## Ba4PI4Br in C2/m, no. 12, +1.6% isotropic strain within the (100) plane
PBEsol results
remark: without LO-TO splitting
maximum zone-center phonon frequency (no LO-TO splitting): 198 cm^-1

## B-diniobium pentoxide in C2/c, no. 15
MACE-MPA-0 (machine-learned potential) results
remark: without LO-TO splitting
maximum zone-center phonon frequency (no LO-TO splitting): 889 cm^-1
measured: highest zone-centre phonon 935 cm⁻¹ (B, 298 K)

## Ba2Cu2STeSe in Cm, no. 8
HSE06 results
remark: without LO-TO splitting
maximum zone-center phonon frequency (no LO-TO splitting): 257 cm^-1

## KTaO3 in Pm-3m, -2% uniaxial strain along [111]
PBEsol results
remark: without LO-TO splitting
maximum zone-center phonon frequency (no LO-TO splitting): 547 cm^-1
measured: unstrained KTaO3 (Pm-3m): highest zone-centre phonon 546 cm⁻¹ (single crystal, 300 K, hyper-Raman scattering)